DFT results

Crystal & Space group & Case & measured & Functional & Result \\
\hline
Cd$_2$Zn$_3$Se$_3$Te$_2$ & R3m & - & - & r2SCAN & unit-cell parameter a 4.253 Å; unit-cell parameter c 52.58 Å; calculated density 5.524 g/cm³; average nearest-neighbor distance 2.555 Å; shortest Te–neighbor distance in the first coordination shell 2.623 Å; maximum distance from Te to its first-shell neighbors 2.798 Å \\
InAl$_3$AsSb$_3$ & R3m & - & - & r2SCAN & unit-cell parameter a 4.345 Å; unit-cell parameter c 42.72 Å; calculated density 4.536 g/cm³; average nearest-neighbor distance 2.618 Å \\
Hf$_2$ZrTiO$_8$ & Cmmm & - & - & HSE06 & unit-cell parameter a 6.735 Å; b-axis length 6.738 Å; unit-cell parameter c 6.312 Å; calculated density 7.236 g/cm³; average nearest-neighbor distance 2.015 Å \\
InAu$_2$Bi & Pmmn & - & - & PBEsol & unit-cell parameter a 4.377 Å; b-axis length 5.506 Å; unit-cell parameter c 7.803 Å; calculated density 12.68 g/cm³; average nearest-neighbor distance 2.813 Å \\
ZrTaSi & I4/mmm & - & - & r2SCAN & unit-cell parameter a 3.843 Å; unit-cell parameter c 14.74 Å; calculated density 9.158 g/cm³; average nearest-neighbor distance 2.751 Å; average distance d$_{avg}$ from Zr to the 5 nearest atoms 2.800 Å \\
AgCd$_2$InS$_4$ & I$\bar{4}$2m & - & - & r2SCAN & unit-cell parameter a 5.893 Å; unit-cell parameter c 11.52 Å; calculated density 4.779 g/cm³; average nearest-neighbor distance 2.505 Å; shortest Cd–neighbor distance in the first coordination shell 2.546 Å; maximum distance from Cd to its first-shell neighbors 2.546 Å \\
LT-zirconium molybdate & - & - & a = 5.879, b = 7.329, c = 9.13 Å (295 K, powder X-ray diffraction, on the paper's own axes); ZrMo2O8 (monoclinic, C2/c): density 4.771 g/cm³ (powder, X-ray density, X-ray diffraction) & r2SCAN & unit-cell parameter a 5.908 Å; b-axis length 7.341 Å; unit-cell parameter c 9.195 Å; calculated density 3.424 g/cm³; average nearest-neighbor distance 1.782 Å; shortest O–neighbor distance in the first coordination shell 1.691 Å \\
In$_3$GaAlP$_5$ & Cm & at 6 GPa & - & r2SCAN & unit-cell parameter a 13.14 Å; b-axis length 3.948 Å; unit-cell parameter c 9.703 Å; calculated density 4.518 g/cm³; average nearest-neighbor distance 2.368 Å; shortest P–neighbor distance in the first coordination shell 2.310 Å \\
Ta3Ru & P4/mmm & - & - & r2SCAN & unit-cell parameter a 3.204 Å; unit-cell parameter c 6.569 Å; calculated density 15.86 g/cm³; average nearest-neighbor distance 2.784 Å \\
monoclinic PtCl3I & C2/m & biaxially strained by +1.2% in the (001) plane & - & rVV10 & unit-cell parameter a 11.27 Å; b-axis length 7.742 Å; unit-cell parameter c 7.905 Å; calculated density 5.535 g/cm³; average nearest-neighbor distance 2.454 Å; shortest Cl–neighbor distance in the first coordination shell 2.370 Å \\
BaGa$_2$SiIn & Fmm2 & - & - & PBEsol & unit-cell parameter a 6.662 Å; b-axis length 6.681 Å; unit-cell parameter c 10.42 Å; calculated density 6.013 g/cm³; average nearest-neighbor distance 2.781 Å; average distance d$_{avg}$ from Ga to the 4 nearest atoms 2.685 Å \\
In$_2$Al$_5$P$_3$As$_4$ & R3m & - & - & PBEsol & unit-cell parameter a 4.030 Å; unit-cell parameter c 69.24 Å; calculated density 3.873 g/cm³; average nearest-neighbor distance 2.443 Å \\
Pb$_3$SSe$_2$ & P$\bar{3}$m1 & - & - & r2SCAN & unit-cell parameter a 4.320 Å; unit-cell parameter c 10.58 Å; calculated density 7.882 g/cm³; average nearest-neighbor distance 3.042 Å \\
rock-salt aluminum phosphide & - & - & AlP (cubic, F-43m): density 2.4 g/cm³ (300 K) & r2SCAN & unit-cell parameter a 5.045 Å; calculated density 2.997 g/cm³; average nearest-neighbor distance 2.523 Å; average distance d$_{avg}$ from P to the 6 nearest atoms 2.523 Å \\
brownmillerite-type Sr$_2$In$_2$O$_5$ & - & - & a = 15.84, b = 6.049, c = 5.81 Å (diffraction, on the paper's own axes) & r2SCAN & unit-cell parameter a 15.86 Å; b-axis length 6.067 Å; unit-cell parameter c 5.837 Å; calculated density 5.735 g/cm³; average nearest-neighbor distance 2.164 Å; shortest O–neighbor distance in the first coordination shell 2.026 Å \\
Nb3W2Mo & P2/m & +0.75% uniaxial strain along [001] & - & r2SCAN & unit-cell parameter a 2.787 Å; b-axis length 4.549 Å; unit-cell parameter c 7.953 Å; calculated density 12.23 g/cm³; average nearest-neighbor distance 2.733 Å; shortest W–neighbor distance in the first coordination shell 2.692 Å \\
InSiTe$_2$S & C2 & at 1 GPa & - & r²SCAN+D3(BJ) & unit-cell parameter a 6.783 Å; b-axis length 11.63 Å; unit-cell parameter c 6.920 Å; calculated density 5.234 g/cm³; average nearest-neighbor distance 2.400 Å; shortest Te–neighbor distance in the first coordination shell 2.505 Å \\
Ca$_2$Hf$_3$O$_8$ & C2/m & - & - & r2SCAN & unit-cell parameter a 11.30 Å; b-axis length 6.450 Å; unit-cell parameter c 5.379 Å; calculated density 6.747 g/cm³; average nearest-neighbor distance 2.105 Å; interaxial angle β in the conventional cell 111.0 deg \\
Mg2STe & P3m1 & at 2 GPa & - & r2SCAN & unit-cell parameter a 4.229 Å; unit-cell parameter c 6.878 Å; calculated density 3.246 g/cm³; average nearest-neighbor distance 2.506 Å; shortest S–neighbor distance in the first coordination shell 2.415 Å; maximum distance from S to its first-shell neighbors 2.510 Å \\
Ag2InSm & I4/mmm & - & - & PBEsol & unit-cell parameter a 4.979 Å; unit-cell parameter c 6.967 Å; calculated density 9.249 g/cm³; average nearest-neighbor distance 3.038 Å \\
ordered Mg$_{0.75}$Zn$_{0.25}$O & C2/m & at 3 GPa & - & r2SCAN & unit-cell parameter a 9.829 Å; b-axis length 2.967 Å; unit-cell parameter c 5.135 Å; calculated density 4.557 g/cm³; average nearest-neighbor distance 2.087 Å; shortest Mg–neighbor distance in the first coordination shell 2.079 Å \\
Mg6AuZn & I4/mmm & - & - & r2SCAN & unit-cell parameter a 4.574 Å; unit-cell parameter c 15.28 Å; calculated density 4.241 g/cm³; average nearest-neighbor distance 2.896 Å \\
Ag$_2$ZrCl$_6$ & R$\bar{3}$ & -2% biaxial strain in the (0001) plane & - & r²SCAN+D3(BJ) & unit-cell parameter a 6.453 Å; unit-cell parameter c 17.87 Å; calculated density 4.017 g/cm³; average nearest-neighbor distance 2.500 Å; shortest Zr–neighbor distance in the first coordination shell 2.473 Å; maximum distance from Zr to its first-shell neighbors 2.473 Å \\
NbW$_2$S$_4$Te$_2$ & Cm & - & - & r²SCAN+D3(BJ) & unit-cell parameter a 16.11 Å; b-axis length 3.355 Å; unit-cell parameter c 7.489 Å; calculated density 7.480 g/cm³; average nearest-neighbor distance 2.484 Å; interaxial angle β in the conventional cell 112.3 deg \\
BaAl2O4 & P6322 & - & a = 5.221, c = 8.79 Å (hexagonal P6_322); BaAl2O4 (P63): density 3.99 g/cm³ & HSE06 & unit-cell parameter a 5.208 Å; unit-cell parameter c 8.885 Å; calculated density 4.062 g/cm³; average nearest-neighbor distance 1.909 Å; shortest Ba–neighbor distance in the first coordination shell 2.889 Å; maximum distance from Ba to its first-shell neighbors 3.007 Å \\
Mo$_3$S$_3$Se$_2$Te & Cm & -1.5% biaxial strain in the (001) plane & - & r²SCAN+D3(BJ) & unit-cell parameter a 16.68 Å; b-axis length 3.226 Å; unit-cell parameter c 6.835 Å; calculated density 6.285 g/cm³; average nearest-neighbor distance 2.450 Å; shortest S–neighbor distance in the first coordination shell 2.384 Å \\
CoNi2 & Fmmm & - & - & r2SCAN & unit-cell parameter a 3.463 Å; b-axis length 3.464 Å; unit-cell parameter c 10.57 Å; calculated density 9.237 g/cm³; average nearest-neighbor distance 2.449 Å; average distance d$_{avg}$ from Co to the 12 nearest atoms 2.461 Å \\
TiNbMo$_6$ & P4/mmm & - & - & r2SCAN & unit-cell parameter a 4.477 Å; unit-cell parameter c 6.320 Å; calculated density 9.391 g/cm³; average nearest-neighbor distance 2.739 Å \\
CaSnS3 & Pnma & - & - & r2SCAN & unit-cell parameter a 7.032 Å; b-axis length 9.593 Å; unit-cell parameter c 6.638 Å; calculated density 3.782 g/cm³; average nearest-neighbor distance 2.608 Å \\
Hf$_2$GaN & Cm & - & - & r2SCAN & unit-cell parameter a 5.529 Å; b-axis length 3.192 Å; unit-cell parameter c 7.235 Å; calculated density 11.86 g/cm³; average nearest-neighbor distance 2.394 Å; average distance d$_{avg}$ from Hf to the 3 nearest atoms 2.240 Å \\
BaPdZnGa & R3m & - & - & r2SCAN & unit-cell parameter a 4.426 Å; unit-cell parameter c 17.40 Å; calculated density 6.393 g/cm³; average nearest-neighbor distance 2.755 Å \\
Cu$_2$GeSTe$_2$ & Imm2 & +3% uniaxial strain along [001] & - & r2SCAN & unit-cell parameter a 4.123 Å; b-axis length 12.16 Å; unit-cell parameter c 5.734 Å; calculated density 5.625 g/cm³; average nearest-neighbor distance 2.393 Å; shortest Cu–neighbor distance in the first coordination shell 2.269 Å \\